First-principles data

| Formula | Symmetry | System | Theory | Theoretical bandgap [eV] | experimental value |
|---|---|---|---|---|---|
| chalcopyrite AgGaSe2 | I-42d | (110) surface, 6.3 Å film | PBEsol | 1.38 | bulk AgGaSe2 (I-42d): band gap 1.83 eV (direct) |
| trigonal Sb₂S₃ | #164 | - | PBE+D3(BJ) | 0.35 | Sb2S3 (orthorhombic stibnite, Pnma): band gap 1.7 eV (single crystal, optical absorption) |
| (0 1 0)-oriented monoclinic Al₂GeSiO₇ surface | #8 | 7.8 Å film | HSE06@PBE | 4.74 | - |
| r-BN | - | 2D sheet, 2 layers | HSE06 | 5.71 | BN (R3m): optical gap 6.15 eV (film, 1 layer, 4 K, deep-UV reflectance contrast) |